Ga2I3 (P21/c): theory against experiment

Volume
- lab: 37.40 Å³/atom (diffraction)
- calculated, MACE-MPA-0 (machine-learned potential): 42.07 Å³/atom
- calculated, HSE06+D3: 36.08 Å³/atom
- calculated, PBEsol: 36.3 Å³/atom
- calculated, r2SCAN+rVV10: 36.73 Å³/atom